ordered InP0.5As0.5 (No. 8), -2% axial strain in the [100] direction by MACE-MPA-0 (machine-learned potential) → ΔE vs. the undeformed cell 2.323 meV per atom, tension-positive uniaxial stress -1.322 GPa
Lu2GeSiO7 (No. 6) by SevenNet-0 (machine-learned potential) → isotropic shear modulus μ (Hill approximation) 57.46 GPa, VRH-averaged elastic modulus E 145.8 GPa, isotropic Poisson ratio (VRH) 0.269, polycrystalline longitudinal sound velocity 5.257 km/s, polycrystalline shear wave velocity 2.957 km/s, Debye temperature from elastic constants 417.4 K
TiSeS (P-3m1) by PBE+D3(BJ) → elastic modulus C33 62.05 GPa, elastic modulus C44 22.13 GPa, isotropic Poisson ratio (VRH) 0.201
ordered PtGe0.25Si0.75 (No. 6), -1.2% axial strain in the [100] direction by PBEsol → d_max from Ge to its first coordination shell 2.900 angstrom, average lateral strain 0.406 %
NiPS3 (No. 12), +3% axial strain in the [100] direction by r²SCAN (remark: not the ground state) → largest local spin magnetic moment μ_spin 1.374 μ_B; vs experiment: unstrained NiPS3 (monoclinic layered honeycomb, C2/m): ordered moment 1.05 μB (for Ni, quoted from earlier experiment)
B2NAs (R3m) by PBE → lattice constant a 3.033 angstrom, unit-cell edge length c 14.96 angstrom, ρ_calc 4.620 g/cm³, average nearest-neighbor distance 1.726 angstrom
Fe3CoNi8 (Pmmm), -2.25% biaxial strain in the (100) plane by EAM (force field) → ΔE vs. the undeformed cell 6.083 meV per atom, ⟨σ∥⟩ (tension positive) -4.155 GPa
Ga2AlBN4 (Cm) by PET-OMAD-S (machine-learned potential) → bulk modulus K 211 GPa
GaS, two-dimensional (2D) nanosheet by PBEsol → E_form -0.69 eV atom⁻¹
B27 TiSi, -3.6% axial strain in the [100] direction by r²SCAN → density of states within about 0.2 eV of the Fermi energy 0.262 states/eV per atom
ordered Cd0.5Zn0.5Cl2 (No. 82) by PET-MAD-S 1.6 (machine-learned potential) → E_form -1.34 eV atom⁻¹
Fe7Co (No. 47) by PET-OMat-S (machine-learned potential) → isotropic shear modulus μ (Hill approximation) 79.32 GPa, VRH-averaged elastic modulus E 136.9 GPa